DFT results

When zircon-type EuVO4 is calculated with r2SCAN, the bulk modulus B_0 is 124 GPa. Measurements on it find a bulk modulus of 119 GPa (powder, high-pressure X-ray diffraction in methanol-ethanol-water).
When Rb3K5Be8O12 (P1, #1) is calculated with r2SCAN+rVV10, the bulk modulus B_0 is 52 GPa.
We ran r2SCAN+rVV10 on K4NiPdC4 (P-3m1) and found that its bulk modulus B_0 is 40 GPa.
We ran r2SCAN+rVV10 on CsRbMg2Bi2 (P4mm) and found that its bulk modulus B_0 is 20 GPa.
When NbCo (Pm-3m, #221) is calculated with r2SCAN, the bulk modulus B_0 is 197 GPa.
We ran r2SCAN on Th3Ni2RuAl3 (P-62m, #189) and found that its bulk modulus B_0 is 112 GPa.
We ran r2SCAN on CuTaS3 (P21/m, #11) and found that its bulk modulus B_0 is 34 GPa.
When HfBe4C3 (R-3m) is calculated with r2SCAN+rVV10, the bulk modulus B_0 is 219 GPa.
When marcasite LiO2 is calculated with r2SCAN+rVV10, the bulk modulus B_0 is 58 GPa.
When La2Al2Si (Cmcm) is calculated with r2SCAN, the bulk modulus B_0 is 67 GPa.
When Cs4Au2(CN)Cl (Cm, #8) is calculated with r2SCAN+rVV10, the bulk modulus B_0 is 18 GPa.
We ran r2SCAN on Li5GaPb (R3m, #160) and found that its bulk modulus B_0 is 29 GPa.